Simulation summary

Calculations on Ba2RuBO6 in Fm-3m with r2SCAN (remark: not the ground state) yield a largest atomic spin magnetic moment of 1.613 Bohr magnetons.
With PET-OMat-S (machine-learned potential), we obtain for Ge3N4 in I-43d a Tr(κL)/3 at 300 K of 61.30 W/mK and an average lattice thermal conductivity of the isotopically pure crystal at 300 K of 70.03 W/mK.
With r²SCANh, we obtain for MgAgP in P4/nmm a volume per atom of 18 A^3/atom.
With HISS, we obtain for YNi3Zn2 in P6/mmm a volume per atom of 15 A^3/atom.
With SevenNet-l3i5 (machine-learned potential), we obtain for MgLu3Y2 in P4/mmm an elastic modulus C44 of 20.55 GPa, a ν (Hill average) of 0.350, an isotropic aggregate VP of 3.141 km/s, an isotropic aggregate VS of 1.507 km/s and a Debye temperature ΘD from the average sound velocity of 163.4 K.
Calculations on SnZrSi2O7 in C2 with PBEsol yield a volume per atom of 13 A^3/atom.
With M06-SX, we obtain for AuAlSe2 in R-3m a theoretical Eg of 2.1 eV.
Calculations on BAlIn2N3P in Amm2 with AM05 yield a ΔE_mix vs. Amm2 BAl3N3P and Amm2 BIn3N3P of 49.96 meV atom⁻¹.
Calculations on Ca4PdPtAu2P4 in Imm2 with r2SCAN yield a density of 6.649 g/cm^3, an average nearest-neighbor distance of 2.620 Å, a unit-cell edge length a of 4.137 Å, a b-axis lattice constant of 16.50 Å, a unit cell dimension c of 7.167 Å and a mean separation ⟨d⟩ between palladium and its 3 closest neighbors of 2.404 Å.
With PBE0-1/3, we obtain for 10H-silicon carbide in P3m1 (uniaxial [0001] strain of +1%) a theoretical Eg^dir of 5.501 eV. Measurements on unstrained SiC (3C, F-43m) find a smallest direct gap of 6.0 eV (298 K).
With HISS+SOC, we obtain for Bi2OS2 in Ibam (+4.5% shear strain between [100] and [001]) a theoretical Eg of 1.8 eV. As measured, unstrained Bi2OS2 (tetragonal layered, CeOBiS2 type, P4/nmm) has a band gap of 0.99 eV (powder, diffuse reflectance).
With PET-OMat-S (machine-learned potential), we obtain for In3P2As in P-4m2 a volume per atom of 27 A^3/atom.